Computed values

HSE06 hybrid DFT predicts that Ti substituting for Hf (14-fold site) in Hf4O (Pm-3m) (1 in 32) has a D(E) averaged from about 0.4 eV below to about 0.4 eV above EF of 0.512 states/eV per atom.
r2SCAN meta-GGA predicts that the V_Na[0] defect (9-fold site) in hexagonal Na3P (supercell size: 24 atoms, chemical potential limit: P-rich) has an energy of formation of 0.96 eV.
DFT (PBEsol) predicts that the (1 0 0) tetragonal Tl4InBr5 surface (I4/m) (10.3 Å thick) has a surface energy γ of 0.11 J m⁻².
PBEsol+D3(BJ) predicts that a sheet of Lu2CCl2 (R-3m) (1 layer) has an electron affinity χ of 4.91 eV.
CAM-B3LYP gives the Ga_C defect in orthorhombic NaHCN2 (Pbcm) (1 of 8 replaced) a theoretical maximum gap around the Fermi energy of 5.509 eV, a theoretical energy gap between occupied and unoccupied states of 5.509 eV, a total magnetic moment per cell of 1 μ_B and a maximum site-projected spin moment of 0.635 μ_B.
r2SCAN+D3(BJ) predicts that Zr2Se3Te (Cm) has an E_form of -1.44 eV/atom.
SOGGA predicts that the Se_Te defect (site 2 of 2) in rhombohedral La8Ge3AsTe4 (R-3m) (1 of 8 replaced) has a D(E) averaged from about 0.4 eV below to about 0.4 eV above EF of 0.291 states/eV per atom.
rVV10 predicts that the Sn_Ge defect in alpha-GeS (1 of 16 replaced) has a theoretical maximum gap around the Fermi energy of 1.309 eV and a theoretical energy gap between occupied and unoccupied states of 1.309 eV. In the lab, undoped GeS (orthorhombic layered, Pnma) shows a band gap of 1.69 eV (80 K, optical absorption).
DFT (PBEsol) predicts that the V_Rh[0] defect (site 1 of 2) in rhombohedral MgRh2BiO6 (R3) (40 atoms/cell) (remark: doubtful: the average over energy may be far from the value at the Fermi level itself, and can even change the other way) has a D(E) averaged from about 0.4 eV below to about 0.4 eV above EF of 0.375 states/eV per atom.
PBEsol+DMFT predicts that Cr substituting for Mg in AlB2-type MgB2 (P6/mmm) (1 in 8) has a largest paramagnetic-state d-shell local moment at long times of 2.166 μ_B and a largest instantaneous d-shell moment m_inst of 2.705 μ_B.
N12 predicts that a (10-11) film of YSi2 (thickness ~8 Å, Ge replacing the outermost Si atoms) has a work function of 3.66 eV.
DFT (PBEsol) predicts that rhombohedral ZnAlAsS (R3m) has a hole eff. mass (directional harmonic avg.) of 0.268 m₀, a modulus of rigidity (Hill average) of 36.88 GPa, an aggregate Young's modulus Y (VRH) of 94.58 GPa, an elastic stiffness c11 of 128.7 GPa and an elastic stiffness c12 of 46.94 GPa.
HSE06 hybrid DFT gives triclinic CuInSnTeSe3 (P1) an E_form of -0.45 eV/atom.
HSE06 hybrid DFT gives the (101) surface of ZrCo2Ni4 (I4/mmm) (7.3 Å film) (remark: doubtful: it includes the strain energy of another functional's geometry) a surface energy γ of 1.71 J m⁻².
r2SCAN meta-GGA gives the Pt_Co defect in cubic TiCoNiZn (F-43m) (1 of 8 replaced) a substitution energy of -1.15 eV.
DFT (PBEsol) predicts that the In_Tl defect in monoclinic TlSbP2S6 (P21) (1 of 4 replaced) (remark: doubtful: the cell isn't fully relaxed) has a substitution energy of 0.36 eV.